Computed values

Task: estimate the SOGGA result for CoIn₄ in Pm3̄m (remark: without LO-TO splitting).
Answer: top zone-centre optical mode 297 1/cm

Task: estimate the PET-OMat-S (machine-learned potential) result for CsLiZnF6 in P312 (+1.5% shear strain between [11-20] and [1-100]) (remark: without LO-TO splitting).
Answer: top zone-centre optical mode 439 1/cm

Q: What does PBEsol give for CaIr₂As₂ in I4/mmm (on the lattice of SrIr2As2) (remark: without LO-TO splitting)?
A: The top zone-centre optical mode is 256 1/cm.

Task: estimate the r2SCAN result for AlN in F-43m (+1.5% biaxial strain in the (001) plane) (remark: without LO-TO splitting).
Answer: top zone-centre optical mode 660 1/cm
Experiment gives AlN (F-43m) a highest zone-centre phonon of 646 cm⁻¹ (film, infrared spectroscopic ellipsometry).

Q: What does PBEsol give for D019 MoIr₃ (+2.4% biaxial strain in the (11-20) plane) (remark: without LO-TO splitting)?
A: The top zone-centre optical mode is 211 1/cm.

Q: What does SevenNet-0 (machine-learned potential) give for TaCo₄Al₅ in P4/mmm (remark: without LO-TO splitting)?
A: The top zone-centre optical mode is 373 1/cm.

Task: estimate the PBEsol result for Mg2HgZnSe4 in P3m1 (remark: without LO-TO splitting).
Answer: top zone-centre optical mode 310 1/cm

Q: What does PBEsol give for VCoGe in P6₃/mmc (-1.6% biaxial strain in the (0001) plane) (remark: without LO-TO splitting)?
A: The top zone-centre optical mode is 325 1/cm.

Task: estimate the HSE06 result for InGa3As4 in I-42m (at 3 GPa) (remark: without LO-TO splitting).
Answer: top zone-centre optical mode 284 1/cm

Q: What does r2SCAN give for InGa₃P₂As₂ in R3m (+3.38% shear strain between [0001] and [1-100]) (remark: without LO-TO splitting)?
A: The top zone-centre optical mode is 365 1/cm.

Task: estimate the PBEsol result for rhombohedral BiAlO₃ (+4.5% shear strain between [1-100] and [11-20]) (remark: without LO-TO splitting).
Answer: top zone-centre optical mode 720 1/cm

Q: What does r2SCAN give for Sr2MgAlIn2 in Cm (+2.25% uniaxial strain along [010]) (remark: without LO-TO splitting)?
A: The top zone-centre optical mode is 231 1/cm.

Q: What does PET-OMAD-S (machine-learned potential) give for CuAu-type NbIr (-1.5% uniaxial strain along [100]) (remark: without LO-TO splitting)?
A: The top zone-centre optical mode is 209 1/cm.

Q: What does PBEsol+SOC give for NaSnH in P2₁/m (remark: without LO-TO splitting)?
A: The top zone-centre optical mode is 1373 1/cm.

Task: estimate the LDA result for Au₃VTe₄ in P4̄3m (remark: without LO-TO splitting).
Answer: top zone-centre optical mode 241 1/cm

Q: What does PET-OMat-S (machine-learned potential) give for MnHfF₆ in R3̄ (on the lattice of MnTiF6) (remark: without LO-TO splitting)?
A: The top zone-centre optical mode is 633 1/cm.

Task: estimate the AM05 result for NaAgF₆ in R3̄m (at 1.5 GPa) (remark: without LO-TO splitting).
Answer: top zone-centre optical mode 596 1/cm

Q: What does PET-OMAD-S (machine-learned potential) give for ScInN₂ in Pmmn (remark: without LO-TO splitting)?
A: The top zone-centre optical mode is 564 1/cm.

Task: estimate the r2SCAN result for V₂Os₃ in I4/mmm (remark: without LO-TO splitting).
Answer: top zone-centre optical mode 312 1/cm

Task: estimate the r2SCAN result for Bi2OS2 in Ibam (+4.5% shear strain between [100] and [001]) (remark: without LO-TO splitting).
Answer: top zone-centre optical mode 448 1/cm

Q: What does HSE12 give for CoPd₇ in Fm3̄m (remark: without LO-TO splitting)?
A: The top zone-centre optical mode is 238 1/cm.

Task: estimate the MACE-MPA-0 (machine-learned potential) result for Ti2V2GeSi in P4mm (remark: without LO-TO splitting).
Answer: top zone-centre optical mode 363 1/cm

Task: estimate the r2SCAN result for SnMo₃Se₈ in R3̄ (remark: without LO-TO splitting).
Answer: top zone-centre optical mode 205 1/cm

Q: What does WC give for niggliite (PtSn) (-0.8% biaxial strain in the (11-20) plane) (remark: without LO-TO splitting)?
A: The top zone-centre optical mode is 192 1/cm.